Computed values

orthorhombic Ga₂BN₃ (space group Imm2, #44), under 10 GPa
functional: GW (G0W0 from HSE06)
calculated minimum direct band gap: 4.928 eV

tetragonal Ba₂Ca₂AsBiS (space group I4mm, #107), keeping the Ba₂Ca₂SbBiS lattice
functional: HSE06
calculated minimum direct band gap: 1.106 eV
orientationally averaged effective hole mass (harmonic average): 0.298 m_e

tetragonal ordered Cs₁.₅Rb₀.₅Se (space group P4̄m2, #115)
functional: r2SCAN+rVV10
calculated minimum direct band gap: 2.055 eV

rhombohedral Al₃Y₂BN₆ (space group R3, #146)
functional: HSE06
calculated minimum direct band gap: 3.840 eV

orthorhombic Hg₂CdMgS₄ (space group Pmm2, #25), keeping the MgCdHg₂Se₄ lattice
functional: HSE06
calculated minimum direct band gap: 1.323 eV

monoclinic SnNaF₂Cl (space group P2₁/m, #11)
functional: r2SCANh
calculated minimum direct band gap: 4.745 eV

FrAgSnCl2F4 (space group C2), -0.8% biaxial strain in the (001) plane
functional: r2SCAN+rVV10
calculated minimum direct band gap: 2.950 eV

orthorhombic Al₂Te₅ (space group Cmc2₁, #36)
functional: HSE06
calculated minimum direct band gap: 1.740 eV

Mg3Cd2HgTe6 (space group Cm), -3% uniaxial strain along [100]
functional: M06-SX
calculated minimum direct band gap: 1.884 eV

C2H3AuClN (space group P21/m)
functional: PBEsol+D3
calculated minimum direct band gap: 3.422 eV

tetragonal Al₂CaS₄ (space group I422, #97), uniaxial strain ∥ [100]: -0.8%
functional: PBEsol
calculated minimum direct band gap: 3.513 eV
expt.: unstrained Al2CaS4 (Fddd): band gap 4.63 eV (single crystal, 300 K, optical energy gap)

trigonal IrLi₂KH₆ (space group P3̄m1, #164)
functional: DSH
calculated minimum direct band gap: 5.250 eV

C6H8Al2O4 (space group P-1), +2% uniaxial strain along [001], other dimensions held
functional: GW (G0W0 from HSE06)
calculated minimum direct band gap: 5.961 eV

monoclinic Zn₃MgS₃Se (space group Cm, #8)
functional: PBEsol
calculated minimum direct band gap: 1.903 eV

Ag3PS4 (space group I-42m), -1% biaxial strain in the (001) plane
functional: HSE06
calculated minimum direct band gap: 2.579 eV
E_strain: 0.729 meV per atom
mean in-plane stress σ∥ (positive = tensile): -0.505 GPa
expt.: unstrained Ag3PS4 (Pmn21): band gap 2.43 eV (powder, diffuse reflectance)

rhombohedral Sn₂CdPb₂S₅ (space group R3̄m, #166), (0001) plane strained biaxially by -0.5%
functional: r2SCAN
calculated minimum direct band gap: 0.498 eV